Calculated properties

h-boron nitride (space group P63/mmc), under biaxial strain of +1.5% in the (0001) plane | GFN1-xTB (tight binding) | calculated lowest direct band-gap energy E_dir: 3.212 eV; vs measured: BN (hexagonal (layered), P63/mmc): smallest direct gap = 6.42 eV (film, 300 K, photocurrent excitation spectroscopy)
4H-SiC (space group P63mc) | GW (G0W0@PBEsol) | calculated lowest direct band-gap energy E_dir: 4.325 eV; vs measured: SiC (3C, F-43m): smallest direct gap = 6.0 eV (298 K)
Ti3ZrO8 (space group Pmm2), on the lattice of Hf3ZrO8 | HSEsol | calculated lowest direct band-gap energy E_dir: 3.449 eV
K2Au4CdS4 (space group Ibam), under biaxial strain of +1% in the (010) plane | PBE | calculated lowest direct band-gap energy E_dir: 2.103 eV
ordered Sc0.5In0.5N (space group R-3m) | r²SCAN | calculated lowest direct band-gap energy E_dir: 3.016 eV
Cs2CuYBr6 (space group Fm-3m) | PBEsol | calculated lowest direct band-gap energy E_dir: 2.564 eV
AlScO3 (space group Pnma) | HSE03 | calculated lowest direct band-gap energy E_dir: 4.635 eV
SnSiO4 (space group Cmmm), -0.5% biaxial strain in the (001) plane | GW (G0W0@PBE) | calculated lowest direct band-gap energy E_dir: 4.288 eV